1. WMoS2Te2 in P-6m2, +0.8% biaxial strain in the (0001) plane: rVV10 (remark: without LO-TO splitting) top zone-centre optical mode 402 cm⁻¹
2. HfZrSe4 in P-4m2, at 2 GPa: PET-OMAD-S (machine-learned potential) (remark: without LO-TO splitting) top zone-centre optical mode 241 cm⁻¹
3. Zn4S3Se in P3m1: CHGNet 0.3.0 (machine-learned potential) (remark: without LO-TO splitting) top zone-centre optical mode 301 cm⁻¹
4. trigonal Al2GaAsSb2 in P3m1: SevenNet-0 (machine-learned potential) (remark: without LO-TO splitting) top zone-centre optical mode 315 cm⁻¹
5. hcp Cd in P63/mmc, at 4 GPa: DFT (LDA) (remark: without LO-TO splitting) top zone-centre optical mode 132 cm⁻¹
6. tetragonal Ir-Cu compound IrCu in P4/mmm: MACE-MPA-0 (machine-learned potential) (remark: without LO-TO splitting) top zone-centre optical mode 209 cm⁻¹
7. rhombohedral indium monoselenide, +2% uniaxial strain parallel to [0001]: PBE+D3(BJ) (remark: without LO-TO splitting) top zone-centre optical mode 222 cm⁻¹ [observed: unstrained InSe (gamma (layered), R3m): highest zone-centre phonon 227 cm⁻¹ (Raman)]
8. AlSb (aluminum antimonide), biaxially strained by +3% in the (111) plane: DFT-PBEsol (remark: without LO-TO splitting) top zone-centre optical mode 304 cm⁻¹ [observed: unstrained AlSb (F-43m): highest zone-centre phonon 319 cm⁻¹ (infrared reststrahlen reflectivity)]
9. hexagonal Zn2ScTe3F in P-6m2: PET-MAD-S 1.6 (machine-learned potential) (remark: without LO-TO splitting) top zone-centre optical mode 282 cm⁻¹
10. orthorhombic ordered PbTi0.5Hf0.5O3 in Amm2: MACE-MPA-0 (machine-learned potential) (remark: without LO-TO splitting) top zone-centre optical mode 761 cm⁻¹
11. monoclinic ordered CuIn0.75Ga0.25O2 in C2/m: MACE-MPA-0+D3(BJ) (machine-learned potential) (remark: without LO-TO splitting) top zone-centre optical mode 628 cm⁻¹
12. hexagonal Li3As (lithium arsenide) in P6/mmm: DFT (LDA) (remark: without LO-TO splitting) top zone-centre optical mode 513 cm⁻¹
13. tetragonal Ta3Si5 (tantalum silicide) in P4/mmm: PET-OMAD-S (machine-learned potential) (remark: without LO-TO splitting) top zone-centre optical mode 337 cm⁻¹
14. hexagonal sodium antimonide in P63/mmc: WC (remark: without LO-TO splitting) top zone-centre optical mode 205 cm⁻¹
15. rhombohedral ordered Mg0.5Cd0.5S in R3m: DFT-PBE (remark: without LO-TO splitting) top zone-centre optical mode 362 cm⁻¹
16. tetragonal ordered HgS0.5Se0.5 in P-4m2: PET-MAD-S 1.6+D3(BJ) (machine-learned potential) (remark: without LO-TO splitting) top zone-centre optical mode 224 cm⁻¹
17. tetragonal AsGa2AlN4 in P-42m: PET-OMat-S (machine-learned potential) (remark: without LO-TO splitting) top zone-centre optical mode 619 cm⁻¹
18. tetragonal TiO2 (titanium dioxide) in P42/nmc, fixed HfO2 cell: DFT-PBEsol (remark: without LO-TO splitting) top zone-centre optical mode 577 cm⁻¹ [observed: unstrained TiO2 (rutile, P42/mnm): highest zone-centre phonon 826 cm⁻¹ (Raman)]
19. orthorhombic ordered In0.5Al0.5P0.5As0.5 in Pmm2: MACE-MPA-0 (machine-learned potential) (remark: without LO-TO splitting) top zone-centre optical mode 382 cm⁻¹
20. trigonal ordered CuIn0.5Ga0.5O2 in P-3m1, +2.4% uniaxial strain parallel to [1-100]: MACE-MPA-0 (machine-learned potential) (remark: without LO-TO splitting) top zone-centre optical mode 656 cm⁻¹
21. cubic PbTiO3 (lead titanate) in Pm-3m: PET-OMat-S (machine-learned potential) (remark: without LO-TO splitting) top zone-centre optical mode 461 cm⁻¹ [observed: PbTiO3 (tetragonal, P4mm): highest zone-centre phonon 794 cm⁻¹ (single crystal, A1(LO3) mode, Raman)]
22. tetragonal InBP2 in P-4m2: DFT-r2SCAN (remark: without LO-TO splitting) top zone-centre optical mode 645 cm⁻¹
23. rutile tin dioxide in P42/mnm, +1.2% shear deformation between [100] and [001]: DFT-PBEsol (remark: without LO-TO splitting) top zone-centre optical mode 733 cm⁻¹ [observed: unstrained SnO2 (rutile, P42/mnm): highest zone-centre phonon 782 cm⁻¹ (single crystal, B2g)]
24. monoclinic ordered Ge0.75Si0.25O2 in P2, +4.5% uniaxial strain parallel to [100]: DFT-PBE (remark: without LO-TO splitting) top zone-centre optical mode 757 cm⁻¹